InGaO3 (R32), +1% biaxial strain in the (0001) plane; DFT (PBEsol); relative change in the (0001) interplanar spacing: -0.923 %
BaSrCu₂O₄ (Amm2, no. 38); DFT (PBE); V/N: 16 A^3/atom
MgHg₄Se₂Te₃ (I4̄m2, no. 119); DFT (PBEsol); formation enthalpy: -0.3 eV/atom
paraelectric LiTaO₃, ε_[0001] = -2%, uniaxial; CHGNet 0.3.0 (machine-learned potential); V/N: 11 A^3/atom [expt.: unstrained LiTaO3 (R3c): volume 10.56 Å³/atom (diffraction)]